Computed values

DFT-r2SCAN run on CuPt-ordered InAlP2 in R3m (remark: doubtful: it includes the strain energy of another functional's geometry) finished: ΔH_f = -0.5 eV per atom
r2SCAN+D3(BJ) run on AuAgGa2 in Fm-3m, at 12 GPa finished: calculated band-gap energy = 0.0 eV
HSEsol run on WMoS4 in C2/m finished: calculated E_g (direct) = 2.093 eV [measured: WMoS4 (alloy, P63/mmc): smallest direct gap 1.85 eV (photoluminescence)]
DFT-PBEsol run on Al₂GaIn₃N₆ in P3m1 finished: mean atomic volume = 13 Å3/atom
DFT-r2SCAN run on Ga₂Cd₃SiO₈ in Cm (remark: doubtful: it includes the strain energy of another functional's geometry) finished: ΔH_f = -1.7 eV per atom
GW (G0W0 from PBE) run on HCdSeCl in P6₃mc finished: calculated band-gap energy = 3.1 eV
rev-vdW-DF2 run on Sn₃Ge₂C in P3m1, ε_biax = -3.6% in the (0001) plane, all other strains zero finished: average DOS within approximately ±0.2 eV of the Fermi level = 0.294 states/eV per atom, ΔE vs. the undeformed cell = 29.06 meV/atom, mean in-plane normal stress in the tension-positive convention = -5.766 GPa
DFT-r2SCAN run on TaTi₅O₁₀ in Amm2 finished: ΔH_f = -3.1 eV per atom
PET-OMAD-S (machine-learned potential) run on pyrite iridium(IV) selenide (remark: without LO-TO splitting) finished: maximum zone-center phonon frequency (no LO-TO splitting) = 237 cm⁻¹
DFT-PBEsol run on YScAlN3 in P3m1 finished: calculated E_g (direct) = 1.097 eV
DFT-PBE run on Ni₃CoGe₄ in Pm, ε_[001] = -3%, uniaxial finished: average DOS within approximately ±0.2 eV of the Fermi level = 0.345 states/eV per atom
DFT-PBE run on BaSrZrHfO6 in Pmmm, at 2.5 GPa finished: calculated E_g (direct) = 3.473 eV
DFT-PBEsol run on Pt₂PbO₃ in Cmmm finished: mean atomic volume = 15 Å3/atom
optB88-vdW run on ReSbBr in P6̄m2 finished: magnetization M = 0.2 μ_B/atom
AM05 run on TiTaSiGe in Pmmm, -1.5% biaxial strain in the (001) plane (remark: doubtful: the average over energy may be far from the value at the Fermi level itself, and can even change the other way) finished: average DOS within approximately ±0.2 eV of the Fermi level = 0.536 states/eV per atom
DFT-r2SCAN run on SnGeSTe in R3m finished: lowest q = 0 optical phonon frequency ν_opt (minus sign if imaginary) = 57.24 cm⁻¹